DFT results

* CdI2-type HfSe₂: evGW0 computed VBM–CBM gap 1.59 eV [measured: band gap 1.13 eV (n-type)]
* HeV₁₂Mo₂₄C₂₄ in R3̄, rhombohedral, NSP calculation: r2SCAN computed VBM–CBM gap 0.00 eV
* Gd₃GaO₆ in Cmc2₁, orthorhombic: r²SCAN+rVV10 computed VBM–CBM gap 4.09 eV
* Rb₃GeSe₃ in C2/c, monoclinic: DD-RSH-CAM with spin-orbit coupling computed VBM–CBM gap 3.67 eV
* Ba3Er2O5Cl2 in I4/mmm: HSE06 (remark: 4f levels left out) computed VBM–CBM gap 5.22 eV
* SrGeO₃ in P1̄, triclinic: HSE06 computed VBM–CBM gap 5.18 eV [measured: SrGeO3 (cubic perovskite, Pm-3m): band gap 2.8 eV]
* Mg8Hg7GeO16 in C2/m: B3LYP computed VBM–CBM gap 1.38 eV
* LuFe₁₀Si₂ in Immm, orthorhombic: r2SCAN computed VBM–CBM gap 0.00 eV